First-principles data

* ordered Mg₀.₂₅Cd₀.₇₅Te (No. 25): PET-OMat-S (machine-learned potential) (remark: without LO-TO splitting) highest optical phonon frequency at Γ 242 cm-1
* AuZn (No. 62): MACE-MPA-0 (machine-learned potential) (remark: without LO-TO splitting) highest optical phonon frequency at Γ 169 cm-1
* Li₂Nb₂Se₃S (No. 156), uniaxial strain ε = +3% along [112̄0]: PET-OMAD-S+D3(BJ) (machine-learned potential) (remark: without LO-TO splitting) highest optical phonon frequency at Γ 408 cm-1
* Ba₂LaNbO₆ (No. 12), uniaxial strain ε = +2% along [100]: r2SCAN (remark: without LO-TO splitting) highest optical phonon frequency at Γ 760 cm-1
* MgBe₅S₂Te₄ (No. 156): PBEsol (remark: without LO-TO splitting) highest optical phonon frequency at Γ 605 cm-1
* Co₄Zn (No. 87): PET-OMat-S (machine-learned potential) (remark: without LO-TO splitting) highest optical phonon frequency at Γ 251 cm-1
* InAl2 (R-3m): HSE06 (remark: without LO-TO splitting) highest optical phonon frequency at Γ 249 cm-1
* HfMo4Se10 (P-3m1), on the lattice of HfSn4Se10: r2SCAN+rVV10 (remark: without LO-TO splitting) highest optical phonon frequency at Γ 219 cm-1
* CdGeAs₂ (No. 115): PBEsol (remark: without LO-TO splitting) highest optical phonon frequency at Γ 263 cm-1 [experiment: CdGeAs2 (I-42d): highest zone-centre phonon = 273.7 cm⁻¹ (room-temperature micro-Raman)]
* RuCu₃ (No. 221): LDA (remark: without LO-TO splitting) highest optical phonon frequency at Γ 262 cm-1
* CSbO₃ (No. 166): r2SCAN+D3(BJ)-ATM (remark: without LO-TO splitting) highest optical phonon frequency at Γ 1506 cm-1
* rock-salt GaN (Fm-3m): GFN1-xTB (tight binding) (remark: without LO-TO splitting) highest optical phonon frequency at Γ 96 cm-1 [experiment: GaN (F-43m): highest zone-centre phonon = 552 cm⁻¹]
* Ti₂W₅ (No. 166): PBEsol (remark: without LO-TO splitting) highest optical phonon frequency at Γ 282 cm-1
* MoCu2 (C2/c): r2SCAN+rVV10 (remark: without LO-TO splitting) highest optical phonon frequency at Γ 272 cm-1
* α-Si₃N₄, ε_biax = +4.5% in the (112̄0) plane: r2SCAN (remark: without LO-TO splitting) highest optical phonon frequency at Γ 987 cm-1 [experiment: unstrained Si3N4 (P31c): highest zone-centre phonon = 1034 cm⁻¹ (powder, Raman spectroscopy at room temperature)]
* TiNb₂Si₂C₅ (No. 156), lattice parameters set to ZrNb₂Si₂C₅ values: r2SCAN (remark: without LO-TO splitting) highest optical phonon frequency at Γ 737 cm-1
* InGa₂BSb₃P (No. 8), +2% biaxial (010) strain at constant perpendicular cell length: PBEsol (remark: without LO-TO splitting) highest optical phonon frequency at Γ 561 cm-1
* Ag₂ZnF₄ (No. 82): r2SCAN (remark: without LO-TO splitting) highest optical phonon frequency at Γ 488 cm-1
* BaIrGe (No. 129): r2SCAN (remark: without LO-TO splitting) highest optical phonon frequency at Γ 240 cm-1
* BaZnOSe (No. 63): PBEsol (remark: without LO-TO splitting) highest optical phonon frequency at Γ 589 cm-1
* ZrRh₂Li (No. 123): r2SCAN (remark: without LO-TO splitting) highest optical phonon frequency at Γ 445 cm-1
* Ba₂ScTaO₆ (No. 139), lattice parameters set to Ba₂YTaO₆ values: PBEsol (remark: without LO-TO splitting) highest optical phonon frequency at Γ 731 cm-1
* SrPt₃Sn₂ (No. 191): r2SCAN (remark: without LO-TO splitting) highest optical phonon frequency at Γ 199 cm-1
* NbRh (P4/mmm), +0.8% biaxial strain in the (100) plane: PBEsol (remark: without LO-TO splitting) highest optical phonon frequency at Γ 215 cm-1